* (100)-oriented CoPt2 surface (#139), 5.4 Å thin film: HISS net magnetization 0.98 μ_B/atom
* (11-20)-oriented Ru2Co3Ni surface (#156), 3.9 Å thin film: DFT-PBEsol net magnetization 0.97 μ_B/atom
* (010)-oriented Co3Si surface (#63), 3.7 Å thin film: BEEF-vdW (remark: doubtful) net magnetization 1.05 μ_B/atom
* (100)-oriented TiFe2Al5 surface (#139), 3.9 Å thin film: DFT-r2SCAN net magnetization 0.73 μ_B/atom
* Fe3Al2Si (P63/mmc), (10-10) surface, 4.1 Å film: DFT-HSE06 net magnetization 1.33 μ_B/atom
* Fe6PtPdNi2 (P4mm): DFT-HSE06 net magnetization 2.12 μ_B/atom
* (110)-oriented BaUTe4 surface (#12), 11.1 Å thin film: PBEsol+D3(BJ)-ATM net magnetization 0.33 μ_B/atom
* Na2OsRuF12 (#5): DFT-r2SCAN net magnetization 0.38 μ_B/atom
* SrCoZnP (#129): DFT-HSE06 net magnetization 0.13 μ_B/atom
* (100)-oriented MnZn2N3 surface (#36), 9.4 Å thin film: WC (remark: not the ground state) net magnetization 0.30 μ_B/atom
* LaGd5PtMg2 (#38): MS-B86bl net magnetization 4.62 μ_B/atom
* NdFe2Si2 (#139): TASK net magnetization 1.61 μ_B/atom
* L10 FePt (P4/mmm): DFT-PBEsol net magnetization 1.59 μ_B/atom [observed: net moment = 1.7 μB/atom]
* tetragonal strontium iron molybdate (#87): DFT-r2SCAN net magnetization 0.40 μ_B/atom [observed: saturation moment per atom = 0.34 μB (tetragonal double perovskite, ceramic, SQUID magnetometry)]
* C1b MnRhSb: PBEsol+SOC net magnetization 1.07 μ_B/atom [observed: saturation moment per atom = 1.21 μB (C1_b half-Heusler)]
* (110)-oriented Hf2FeCu surface (#225), 8.9 Å thin film: DFT-r2SCAN net magnetization 0.06 μ_B/atom
* dicalcium manganate (Ca2MnO4), slab cut parallel to the (010) plane, thickness ≈ 14 Å, indices referred to the ordered cell: DFT (LDA) net magnetization 0.43 μ_B/atom
* europium(III) oxybromide (EuOBr) (#129): v2-sregTM net magnetization 2.00 μ_B/atom
* Mg2Cr2O7, (110) film, about 15 Å thick (on the ordered crystal's own axes), with S for the outermost O: HISS net magnetization 0.18 μ_B/atom
* FeIrCo4 (#47): DFT (LDA) (remark: not the ground state) net magnetization 1.10 μ_B/atom
* (10-10)-oriented Ba2PrSbO6 surface (#148), 3.5 Å thin film: SCAN+rVV10 net magnetization 0.20 μ_B/atom
* GdAl2Si2 (P-3m1), (11-20) surface, 8.3 Å film: DFT-r2SCAN net magnetization 1.56 μ_B/atom
* (100)-oriented MnPdP surface (#129), 9.1 Å thin film: DFT-HSE06 net magnetization 1.09 μ_B/atom
* MnIr3 (P-6m2), (11-20) surface, 4.0 Å film: DFT (LDA) net magnetization 0.10 μ_B/atom
* MnFe4Al3 (#123): DFT-r2SCAN (remark: doubtful: it relaxed to a cell whose proportions differ from the given one's by over 8%) net magnetization 1.49 μ_B/atom
* (11-20)-oriented UCuGe surface (#187), 4.1 Å thin film: DFT (LDA) net magnetization 0.69 μ_B/atom
* Fe2PtAu, (110) film, about 8 Å thick: DFT-r2SCAN net magnetization 1.66 μ_B/atom
* YMnPdSi2 (I-4m2), (100) surface, 8.0 Å film: optPBE-vdW net magnetization 0.66 μ_B/atom
* MnSnSe4 (#10), two-dimensional crystal, 3-layer slab: DFT-r2SCAN net magnetization 0.50 μ_B/atom
* (10-10)-oriented Rb2LiCrI6 surface (#164), 13.6 Å thin film: r2SCAN+rVV10 net magnetization 0.30 μ_B/atom
* (010)-oriented Fe2Hf3Si4 surface (#12), 3.9 Å thin film: HSEsol net magnetization 0.45 μ_B/atom
* (100)-oriented URu2Si2 surface (#139), 4.1 Å thin film: DFT (LDA) (remark: not the ground state) net magnetization 0.37 μ_B/atom